[rev-vdW-DF2] SiSe in Cmcm: magnetic moment = 0.00 μB per atom
[r²SCAN, from the optical spectrum] Zr₆AlN₈ in P3m1: intraband plasma frequency = 3.89 eV
[r2SCAN meta-GGA] FeAsSe in P21/c: volume per atom = 15.7 Å^3/atom
[phonons alone in r²SCAN, at 300 K] AlAuPr in Pnma: electron mean free path λ at room temperature (r2SCAN) = 2.6 nm
[r2SCAN meta-GGA] zinc-blende MnSe in F-43m: volume per atom = 24.9 Å^3/atom [measured: volume 24.64 Å³/atom (diffraction)]
[HSE06 hybrid DFT] 3R beta-In₂Se₃: electron complexity factor (HSE06) = 3.2, m_e* (HSE06, lightest direction) = 0.21 m_0, largest principal electron effective mass (HSE06) = 0.23 m_0, minimum same-k energy spacing from the lowest conduction band to the next near the conduction band minimum in HSE06 = 2.89 eV, assured HSE06 conduction-band complexity factor = 3.2, assured electron density-of-states effective mass (HSE06) = 0.50 m_0
[G0W0 from r²SCAN (with r²SCAN's spin-orbit coupling added)] PbSeO₃ in P4₁: calculated G0W0+SOC direct band gap = 5.14 eV, calculated G0W0+SOC direct–fundamental gap difference = 0.38 eV
[phonons at Γ and the response to a field (r²SCAN+rVV10)] GeSbTe₃ in R-3, temperature: 600, bands: hse06, carriers: holes, doping: 19: DC dielectric constant specified in the AMSET settings = 38.1, effective polar-optical-phonon (POP) energy = 16 meV